Computed values

an optimally tuned hybrid with spin-orbit coupling gives monoclinic Ag₂GeTeS₂ (Cc) a computed band gap of 1.37 eV.

DD-RSH-CAM with spin-orbit coupling gives Ag3AsSe4 (Pmn21) a computed band gap of 1.09 eV.

r2SCANh gives cubic SnSi₂₆C₂₇ (F-43m) a computed band gap of 2.25 eV.

DFT-HSE06 predicts that HgBe26Se27 (F-43m) has a computed band gap of 3.37 eV.

r2SCANh gives tetragonal Ag₈Cu₈Hg₇MnGe₈S₃₂ (I-4) a computed band gap of 1.02 eV.

DFT-HSE06 predicts that ordered spinel LiAl₅O₈ has a computed band gap of 7.48 eV.

PBE0 gives Zr8TaSi7O32 (I-4) a computed band gap of 2.03 eV.

G0W0 with spin-orbit coupling predicts that Sr2GeSe4 (P21/m) has a computed band gap of 2.87 eV. As measured, Sr2GeSe4 (Ama2) has a band gap of 2.0 eV (optical).

DFT-HSE06 predicts that tetragonal Cs₃Sr₂H₇ (I4/mmm) has a computed band gap of 3.81 eV.

DFT-r2SCAN gives CaTi7Co16Ge8 (Fm-3m) a computed band gap of 0.00 eV.

DFT-HSE06 gives rhombohedral In₂SeS (R3m) a computed band gap of 1.37 eV.

DFT-HSE06 predicts that CaIn2O4 (Fd-3m) has a computed band gap of 3.56 eV. In the lab, CaIn2O4 (orthorhombic, Pnma) shows a band gap of 3.88 eV (powder, diffuse reflectance).

DFT (LDA) gives FeB-type HfB (Pnma) a computed band gap of 0.00 eV. In the lab, HfB (phase not stated) shows a band gap of 0 eV (a metal, no gap).

DFT-r2SCAN predicts that rhombohedral Zr₃TaC₂N₂ (R-3m) has a computed band gap of 0.00 eV.

DFT-r2SCAN gives monoclinic ScP₅ (P2₁/m) a computed band gap of 0.44 eV.

DD-r2SCANH with spin-orbit coupling predicts that RbSbF5 (P1) has a computed band gap of 7.61 eV.